r2SCAN+U and HSE06 gives InCr(BF<sub>4</sub>)F<sub>2</sub> (P1) an optical dielectric constant of 2.42, a vibrational part of the static dielectric constant of 3.17, an index of refraction of 1.55, a refractive index anisotropy (Δn) of 0.161, a below-gap reflectance of 0.047 and an α<sub>e</sub> of 11.3 Å³ per formula unit.
In experiments on FePO4 (heterosite, Pnma), the refractive index is 1.89 (at 589 nm, middle principal value, natural mineral, may contain Mn). HSE gives monoclinic FePO<sub>4</sub> an optical dielectric constant of 3.08, an index of refraction of 1.75, a refractive index anisotropy (Δn) of 0.034, a below-gap reflectance of 0.075 and an α<sub>e</sub> of 8.13 Å³ per formula unit.
HSE gives Mn<sub>3</sub>WO<sub>6</sub> (R-3) an optical dielectric constant of 4.75, an index of refraction of 2.18, a refractive index anisotropy (Δn) of 0.021, a below-gap reflectance of 0.138 and an α<sub>e</sub> of 15.8 Å³ per formula unit.
r²SCAN predicts that Zn2Si2SbAs3 (C2) has an optical dielectric constant of 12.1, a vibrational part of the static dielectric constant of 1.49, an index of refraction of 3.47, a refractive index anisotropy (Δn) of 0.113, a below-gap reflectance of 0.306 and an α<sub>e</sub> of 34.4 Å³ per formula unit.
HSE gives Bi<sub>2</sub>O<sub>2</sub>(SO<sub>3</sub>) (P1) an optical dielectric constant of 4.82, an index of refraction of 2.20, a refractive index anisotropy (Δn) of 0.145, a below-gap reflectance of 0.140 and an α<sub>e</sub> of 15.5 Å³ per formula unit.
r2SCAN+U and HSE06 gives GaCrMoO<sub>6</sub> (P4<sub>2</sub>nm) an optical dielectric constant of 5.91, a vibrational part of the static dielectric constant of 20.7, an index of refraction of 2.43, a refractive index anisotropy (Δn) of 0.123, a below-gap reflectance of 0.174 and an α<sub>e</sub> of 13.8 Å³ per formula unit.
r2SCAN and r2SCAN+rVV10 predicts that GeSiS3 (P21/c) has an optical dielectric constant of 5.85, a vibrational part of the static dielectric constant of 4.98, an index of refraction of 2.42, a refractive index anisotropy (Δn) of 0.343, a below-gap reflectance of 0.172 and an α<sub>e</sub> of 17.1 Å³ per formula unit.
r²SCAN gives Ca<sub>2</sub>Pb (Pnma) an optical dielectric constant of 15.9, a vibrational part of the static dielectric constant of 9.73, an index of refraction of 3.98, a refractive index anisotropy (Δn) of 0.349, a below-gap reflectance of 0.358 and an α<sub>e</sub> of 19.4 Å³ per formula unit.
In the lab, CaCu3Ti4O12 (Im-3) shows an electronic permittivity of 6.5 (perovskite-derived cubic, single crystal, infrared reflectivity fit). In the lab, CaCu3Ti4O12 (Im-3) shows a refractive index of 2.85 (film, at 532 nm). r2SCAN and HSE06 gives CaCu3Ti4O12 (Im-3) an optical dielectric constant of 5.83, a vibrational part of the static dielectric constant of 132, an index of refraction of 2.41, a refractive index anisotropy (Δn) of 0.000, a below-gap reflectance of 0.171 and an α<sub>e</sub> of 29.7 Å³ per formula unit.
HSE gives AgBi2CuO2Se2 (P-4m2) an optical dielectric constant of 10.4, an index of refraction of 3.23, a refractive index anisotropy (Δn) of 0.176, a below-gap reflectance of 0.278 and an α<sub>e</sub> of 26.4 Å³ per formula unit.
r²SCAN predicts that Rb<sub>2</sub>Be<sub>2</sub>Si<sub>2</sub>O<sub>7</sub> (Pnn2) has an optical dielectric constant of 2.40, a vibrational part of the static dielectric constant of 3.46, an index of refraction of 1.55, a refractive index anisotropy (Δn) of 0.016, a below-gap reflectance of 0.046 and an α<sub>e</sub> of 14.5 Å³ per formula unit.
HSE gives Y<sub>2</sub>W<sub>2</sub>O<sub>7</sub> (C2/m) an optical dielectric constant of 6.17, an index of refraction of 2.48, a refractive index anisotropy (Δn) of 0.133, a below-gap reflectance of 0.181 and an α<sub>e</sub> of 20.7 Å³ per formula unit.
HSE predicts that BiTiNbO<sub>6</sub> (P1) has an optical dielectric constant of 5.07, an index of refraction of 2.25, a refractive index anisotropy (Δn) of 0.106, a below-gap reflectance of 0.148 and an α<sub>e</sub> of 16.6 Å³ per formula unit.
HSE gives cryolite-type Na<sub>3</sub>ScCl<sub>6</sub> an optical dielectric constant of 2.72, an index of refraction of 1.65, a refractive index anisotropy (Δn) of 0.011, a below-gap reflectance of 0.060 and an α<sub>e</sub> of 20.4 Å³ per formula unit.
HSE predicts that Pb<sub>4</sub>Zr<sub>3</sub>TiO<sub>12</sub> (I4mm) has an optical dielectric constant of 5.31, an index of refraction of 2.30, a refractive index anisotropy (Δn) of 0.051, a below-gap reflectance of 0.156 and an α<sub>e</sub> of 40.0 Å³ per formula unit.
r2SCAN+rVV10 and HSE06 gives PdH<sub>2</sub>S<sub>4</sub>O<sub>14</sub> (P2<sub>1</sub>/c) an optical dielectric constant of 2.64, a vibrational part of the static dielectric constant of 2.36, an index of refraction of 1.63, a refractive index anisotropy (Δn) of 0.035, a below-gap reflectance of 0.057 and an α<sub>e</sub> of 21.3 Å³ per formula unit.